crystal & space group & method & remark & computed band gap with spin-orbit coupling [eV] & measured \\
\hline
tetragonal La$_2$PdPt$_3$Ge$_4$ & P$\bar{4}$m2, tetragonal & r²SCAN & - & 0.00 & - \\
tetragonal La$_8$Pd$_5$Au & I$\bar{4}$, tetragonal & r²SCAN & - & 0.00 & - \\
cubic ScIrSb & F$\bar{4}$3m, cubic & r²SCAN & - & 0.00 & - \\
tetragonal CaScSn$_6$ & P4/mmm, tetragonal & r²SCAN & - & 0.00 & - \\
hexagonal YCuAu & P$\bar{6}$m2, hexagonal & r²SCAN & - & 0.00 & - \\
tetragonal TaNb$_2$O$_6$ & P4$_2$/mnm, tetragonal & HSE & - & 0.00 & - \\
tetragonal Ca$_2$Au$_7$In & P$\bar{4}$m2, tetragonal & r²SCAN & - & 0.00 & - \\
hexagonal Ta$_4$VS$_8$ & P6$_3$/mmc, hexagonal & r²SCAN & - & 0.00 & - \\
hexagonal Ti$_4$AlC$_2$Sb & P$\bar{6}$m2, hexagonal & r²SCAN & - & 0.00 & - \\
hexagonal LaPdBi & P6$_3$/mmc, hexagonal & r2SCAN+rVV10 & - & 0.00 & LaPdBi (F-43m): band gap 0.05 eV (polycrystal, Arrhenius slope of high-temperature resistivity) \\
BaLaTe4 & C2/m & HSE & - & 0.00 & - \\
orthorhombic Sr$_2$GaSnS$_5$ & Cmc2$_1$, orthorhombic & HSE & - & 0.00 & - \\
orthorhombic Ba$_3$SnBr$_2$ & Immm, orthorhombic & HSE & - & 0.00 & - \\
monoclinic CmIBr$_2$ & C2/m, monoclinic & r2SCAN+rVV10 & - & 2.65 & - \\
cubic NiPt$_2$Se$_4$ & Fd$\bar{3}$m, cubic & HSE & - & 0.00 & - \\
cubic MnPdPtAl & F$\bar{4}$3m, cubic & r²SCAN & - & 0.00 & - \\
tetragonal Pd$_6$GaSn & P4/mmm, tetragonal & r²SCAN & - & 0.00 & - \\
Ca4PdPt2Ag & R-3m & r²SCAN & - & 0.00 & - \\
orthorhombic Pd$_2$BiSb & Pbcm, orthorhombic & r²SCAN & - & 0.00 & - \\
orthorhombic CaBiO$_3$ & Pnma, orthorhombic & r²SCAN & - & 0.00 & - \\
cubic MgRuIrSb & F$\bar{4}$3m, cubic & HSE & - & 0.00 & - \\
hexagonal YPd$_3$Sn$_2$ & P6$_3$/mmc, hexagonal & r²SCAN & - & 0.00 & - \\
Ta3Ru4 & Pnma & r²SCAN & - & 0.00 & - \\
orthorhombic TbCoSn & Pnma, orthorhombic & r²SCAN & 4f levels left out & 0.00 & - \\